{"formula": "tetragonal GaZnCo2Ir2Ti2", "sg": "P-4m2", "xc": "r²SCAN", "magnetization M [μB per atom]": 0.1}
{"formula": "orthorhombic Co5Cu", "sg": "Cmmm", "case": "+0.75% biaxial strain in the (100) plane", "xc": "HSE03", "magnetization M [μB per atom]": 1.6}
{"formula": "trigonal V2WS2Se4", "sg": "P3m1", "xc": "LDA", "magnetization M [μB per atom]": 0.2}
{"formula": "NaMnO2", "sg": "P2/c", "case": "+1.5% uniaxial strain along [001]", "xc": "r²SCAN", "magnetization M [μB per atom]": 0.0}
{"formula": "TiTaFeCo", "sg": "F-43m", "xc": "mBEEF", "magnetization M [μB per atom]": 0.5}
{"formula": "Ta3Nb2CrC6", "sg": "P3m1", "case": "-3% uniaxial strain along [1-100]", "xc": "LDA", "magnetization M [μB per atom]": 0.1}
{"formula": "CrAg3Te4", "sg": "Ima2", "xc": "HSE", "magnetization M [μB per atom]": 0.3}
{"formula": "monoclinic GaPd8Ni2", "sg": "C2/m", "xc": "GGA-PBEsol", "magnetization M [μB per atom]": 0.3}
{"formula": "tetragonal In3CuCo4", "sg": "P4/mmm", "xc": "LDA", "magnetization M [μB per atom]": 0.2}
{"formula": "tetragonal MnRbAs", "sg": "P4/nmm", "xc": "BEEF-vdW", "magnetization M [μB per atom]": 0.0}
{"formula": "Mn2CoGe", "sg": "P4/mmm", "case": "+3% biaxial strain in the (001) plane, other dimensions held", "experimental value": "unstrained Mn2CoGe (F-43m): saturation moment per atom = 0.7475 μB (polycrystal, 5 K, SQUID)", "xc": "rVV10", "magnetization M [μB per atom]": 1.4}
{"formula": "Fe3Co6Ni2Pd4", "sg": "Cm", "case": "Cm order with 67% unlike pairs", "xc": "GGA-PBEsol", "magnetization M [μB per atom]": 1.4}
{"formula": "cubic MnY2S4", "sg": "Fd-3m", "case": "+3% uniaxial strain along [001], other dimensions held", "xc": "rSCAN", "magnetization M [μB per atom]": 0.7}
{"formula": "trigonal GeIrF6", "sg": "P-3", "xc": "GGA-PBEsol", "magnetization M [μB per atom]": 0.0}
{"formula": "tetragonal Au3MnTi4", "sg": "P4/mmm", "xc": "WC", "remark": "doubtful", "magnetization M [μB per atom]": 0.2}
{"formula": "rhombohedral GeRhF6", "sg": "R-3", "xc": "LDA", "magnetization M [μB per atom]": 0.1}
{"formula": "orthorhombic MnBAsO", "sg": "Pmc21", "case": "at 6 GPa", "xc": "PBEsol+U", "magnetization M [μB per atom]": 0.0}
{"formula": "tetragonal U2O2Te", "sg": "I4/mmm", "xc": "PBEsol+SOC", "magnetization M [μB per atom]": 1.0}
{"formula": "rhombohedral CoFe3AlZr", "sg": "R3m", "xc": "r²SCAN", "remark": "not the ground state; doubtful", "magnetization M [μB per atom]": 0.0}
{"formula": "hexagonal CrTiWC3", "sg": "P-6m2", "case": "P-6m2 order with 14% unlike pairs", "xc": "r2SCAN-L", "magnetization M [μB per atom]": 0.1}
{"formula": "tetragonal Ga2CoMgCa", "sg": "P4/mmm", "xc": "r²SCAN", "magnetization M [μB per atom]": 0.2}
{"formula": "monoclinic VMo2Se6", "sg": "C2/m", "xc": "rev-vdW-DF2", "magnetization M [μB per atom]": 0.0}
{"formula": "orthorhombic Al2Cu3Co3", "sg": "Amm2", "case": "+1.5% biaxial strain in the (001) plane", "xc": "GGA-PBEsol", "remark": "doubtful", "magnetization M [μB per atom]": 0.3}
{"formula": "Cr2Se3", "sg": "P-31c", "case": "+3% biaxial strain in the (0001) plane, other dimensions held", "xc": "GGA-PBEsol", "magnetization M [μB per atom]": 1.2}